Calculated properties

crystal	symmetry	system	functional	result	measured
AsTeI	C2/m	-	r2SCAN+rVV10	volume per atom 31.9 Å^3/atom	-
CsMnHfAsS2	Cmcm	-	r2SCAN+rVV10	maximum on-site magnetic moment 3.68 μB; saturation magnetization 0.00 T; ferromagnetic stabilization energy relative to the lowest competing magnetic order -184 meV per magnetic atom	-
TlHg2GaSe4	I222	-	an optimally tuned hybrid (PBE-based)	tuned short-range Hartree–Fock exchange fraction 28.1 %; spread Ω of the Wannier function used in the optimal tuning 2.87 Å²	-
Sr2CeO4	Pbam	-	HSE06	calculated electronic band gap 4.18 eV	-
KF2	P4/mmm	-	PBE	E_form -1.87 eV atom⁻¹	-
SrCaNi2O6	P3m1	-	r2SCAN	magnetic moment per atom 0.00 μB/atom	-
GdZr2B6	P6/mmm	-	r2SCAN	maximum on-site magnetic moment 7.06 μB; saturation magnetization 0.86 T; absolute DOS spin polarization at EF 9 %; ferromagnetic stabilization energy relative to the lowest competing magnetic order 1 meV per magnetic atom	-
Ti3ZnGa4Al2	Cmmm	-	r2SCAN	density ρ 5.89 g/cm3; energy relative to competing phases 12 meV/atom; cohesive energy (E_coh) 3.85 eV atom⁻¹; density of states at the Fermi level 0.39 per eV per atom	-
Sr2Fe3O3S2	Pbam	-	r2SCAN	maximum on-site magnetic moment 3.18 μB; saturation magnetization 0.00 T; ferromagnetic stabilization energy relative to the lowest competing magnetic order -64 meV per magnetic atom	ordered moment = 3.75 μB (for Fe, 2 K, neutron powder diffraction)
K2AuCrF6	I4/mmm	-	r2SCAN+U	maximum on-site magnetic moment 2.40 μB; saturation magnetization 0.00 T; ferromagnetic stabilization energy relative to the lowest competing magnetic order -2 meV per magnetic atom	-
Sc3Co4Al	I4/mmm	-	r2SCAN	volume per atom 14.4 Å^3/atom	-
Mg3SiO4F2 norbergite	-	-	DD-r2SCANH	DD-r²SCANH direct–fundamental gap difference Eg,dir − Eg 0.00 eV	-
AlB2-type tungsten diboride	-	-	PBE	volume per atom 8.9 Å^3/atom	volume = 8.03 Å³/atom (diffraction)
CuPN2	Pna21	-	r2SCANh	calculated direct gap Eg^dir 3.44 eV; density ρ 5.30 g/cm3; energy relative to competing phases 20 meV/atom	-
LuNbN2	P63/mmc	NSP calculation	r2SCAN	volume per atom 11.7 Å^3/atom	-
K2CuCoF6	P42/mcm	-	r2SCAN+U	E_form -2.52 eV atom⁻¹	-
DyMg5	P21/m	-	PBE	density ρ 3.22 g/cm3; energy relative to competing phases 7 meV/atom; density of states at the Fermi level 0.64 per eV per atom	-
La2Fe2O3S2	I4/mmm	-	r2SCAN	calculated direct gap Eg^dir 0.73 eV	-
KCaBr3 (potassium calcium bromide)	Pm-3m	-	G0W0 from r2SCAN	calculated smallest vertical QP gap minus fundamental QP gap (G₀W₀ without e–h interaction) 0.32 eV	-
MoCoNi	Pnma	-	PBEsol	E_form 0.01 eV atom⁻¹	-
NaSr2TcO6	P21/c	-	r2SCAN	magnetic moment per atom 0.00 μB/atom	-
BiCuGa2Te2	I-4m2	-	HSE06	calculated electronic band gap 0.00 eV	-
MnCoSb	Fm-3m	-	r2SCAN	maximum on-site magnetic moment 3.91 μB; saturation magnetization 0.86 T; absolute DOS spin polarization at EF 38 %; ferromagnetic stabilization energy relative to the lowest competing magnetic order -6 meV per magnetic atom	saturation moment per atom = 1.27 μB (Fm-3m superstructure of C1b, stoichiometric bulk sample)
CsK2As7	R3	-	r2SCAN	optical dielectric constant calculated with r2SCAN 4.48	-
LiCd2InSe4	I-42m	-	r2SCAN+rVV10	E_form -0.88 eV atom⁻¹	-
AgMnF4	P21/c	-	PBE	density ρ 4.46 g/cm3; energy relative to competing phases -1 meV/atom; cohesive energy (E_coh) 3.82 eV atom⁻¹	-
LiMnP	P4222	-	HSE06	calculated electronic band gap 1.67 eV	-
Cs2Ag2Te2Cl	I4/mmm	-	r2SCAN	magnetic moment per atom 0.00 μB/atom	-
La3B2N4	Immm	-	PBE	calculated electronic band gap 0.00 eV	-
V2MoO6	C2/m	-	r2SCAN+U	maximum on-site magnetic moment 1.07 μB; saturation magnetization 0.50 T; absolute DOS spin polarization at EF 100 %; ferromagnetic stabilization energy relative to the lowest competing magnetic order 30 meV per magnetic atom	-
Fr3CrO4F	I4/mcm	-	r2SCAN	calculated direct gap Eg^dir 3.33 eV	-
Tl3CdSbO4	P-1	-	r2SCAN+rVV10	E_form -0.93 eV atom⁻¹	-